At the DFT-r2SCAN level, a (001)-oriented surface of Ga₂SeS (C2/c) shows an ionisation energy of 5.6 eV.
According to DFT-r2SCAN, Ni₇Fe₂ (P-31m) has a volume per atom of 11 Å3/atom.
According to DFT-r2SCAN, a (110)-oriented surface of Zn₂Mo₃N (P4₁32) has an E_surf of 2.3 J/m^2.
At the DFT-r2SCAN level, TiO₂ (Cmcm) shows a bulk modulus K of 199 GPa. When TiO2 (rutile, P42/mnm) is measured, the bulk modulus is 215.5 GPa (adiabatic, ultrasonic).
At the r²SCAN+rVV10 level, Co2Ga2Rh3Te8 (P-3m1) shows a heat of formation of -0.3 eV/atom.
According to DFT-r2SCAN, Co₃Th (Cmcm) has a magnetic moment per atom of 1.1 Bohr magnetons per atom.
At the DFT-r2SCAN level, Bi₃SnAlMn₄ (Cm) shows a heat of formation of 0.0 eV/atom.
At the r²SCAN+U level, Os₂Ni₃₇O₄₀ (P-1) shows a largest site-resolved magnetic moment of 1.66 μB, a magnetization of 0.06 T and an energy by which FM order is favored over the best competing order of -91 meV per magnetic atom.
According to DFT-r2SCAN, Nb5Ge2P (I4/mcm) (face: (0 0 1)) has a {001} Wulff area fraction of 2 %.
According to r²SCAN+rVV10, a (100)-oriented surface of In₅Tl₄NaSe₁₀ (I4/mcm) has an ionisation energy of 5.8 eV.
According to r²SCAN+rVV10, the (10-1) surface of CaO2 (C2/c) has an E_surf of 0.7 J/m^2.
At the DFT-r2SCAN level, a (111)-oriented surface of SnCa₂O₄ (Pbam) (remark: on (111), with the saddle 0.01 eV below the gas) shows a DFT-r2SCAN reaction barrier for H₂ dissociation starting from the free molecule and clean surface of 0 eV.
At the DFT-r2SCAN level, RuNi₂V₅ (P-4m2) shows a bulk modulus K of 228 GPa.
At the DFT-r2SCAN level, Rh₂KP₂ (I4/mmm) shows a volume per atom of 20 Å3/atom. As measured, Rh2KP2 (I4/mmm) has a volume of 19.59 Å³/atom (diffraction).
At the DFT-r2SCAN level, the (11-3) surface of Pt5Si4 (P21/m) shows an E_surf of 1.5 J/m^2.
At the DFT-HSE06 level, CaGeO₃ (R-3) shows a calculated smallest valence-to-conduction band separation at the same k-point of 6.19 eV, a calculated Eg (with SOC) of 5.82 eV, a density of 4.62 g/cm^3 and a formation energy ΔEcp relative to the most competing phases of 96 meV per atom. Experiment gives CaGeO3 (perovskite, Pnma) a density of 5.17 g/cm³.